First-principles data

Nb2Se3 (P2_1/m), +2.4% strain along the [100] axis, no transverse cell relaxation
functional: r2SCAN
DOS near EF (about ±0.2 eV): 0.468 states/eV per atom

Li2MgMn3O8 (R-3m), -2.4% uniaxial strain along [0001]
functional: PBEsol
calculated E_gap: 0.7 eV

Fe2PtNi (Pmm2)
functional: PET-OMat-S (machine-learned potential)
ΔHf: -0.2 eV per atom

Sb2S3 (R-3m), +1% biaxial strain in the (0001) plane, other dimensions held
functional: PBE+D3(BJ)
remark: doubtful: the gap is so narrow that the bands may be inverted
direction-averaged hole mass mh (harmonic mean): 0.329 m_e

tin disulfide, 2D sheet
functional: PBEsol
electron affinity χ: 5.2 eV

ZrSi2O6 (C2), -2% uniaxial deformation along [100]
functional: PBE
unit-cell edge length a: 9.782 angstrom
cell parameter along the b axis: 5.016 angstrom
lattice parameter c: 5.949 angstrom
mass density: 2.770 g cm⁻³
mean NN distance: 1.668 angstrom
minimum first-shell distance around Si: 1.627 angstrom

HfSnO4 (Cmmm), (010) plane strained biaxially by -0.8%
functional: PET-OMat-S (machine-learned potential)
strain energy per atom: 2.731 meV atom⁻¹
mean in-plane stress σ∥ (positive = tensile): -4.375 GPa

RuIrO4 (Cmmm)
functional: MS2
remark: doubtful: it includes the strain energy of another functional's geometry
ΔHf: -0.9 eV per atom

cubic perovskite lanthanum aluminate, +3% strain along the [110] axis, no transverse cell relaxation
functional: PBE
conduction-band effective mass: 0.58 m_e

calcite-type gallium borate (R-3c), (10-10) plane strained biaxially by +1%
functional: PBEsol
conduction-band effective mass: 0.56 m_e

Cs2SrSnCl6 (P4/mmm)
functional: HSE06@PBE
calculated E_gap: 2.1 eV

In3GaTe4 (I422), +3% biaxial strain in (110), no Poisson relaxation
functional: PBEsol
strain energy per atom: 10.94 meV atom⁻¹
mean in-plane stress σ∥ (positive = tensile): 1.825 GPa

Cu2InScO4 (P-3m1)
functional: PBE
unit-cell edge length a: 3.291 angstrom
lattice parameter c: 11.56 angstrom
mass density: 5.372 g cm⁻³
mean NN distance: 1.924 angstrom

MnZn3SeTe3 (Amm2)
functional: PBEsol
direction-averaged hole mass mh (harmonic mean): 0.198 m_e
largest local magnetic moment (spin contribution): 4.120 Bohr magnetons

germanium monosulfide (R3m)
functional: PET-OMat-S (machine-learned potential)
atomic volume: 21 Å^3/atom
measured: GeS (Pnma): volume = 20.54 Å³/atom (diffraction)

SiGe (P-6m2)
functional: PBE
unit-cell edge length a: 3.944 angstrom
lattice parameter c: 6.509 angstrom
mass density: 3.815 g cm⁻³
mean NN distance: 2.399 angstrom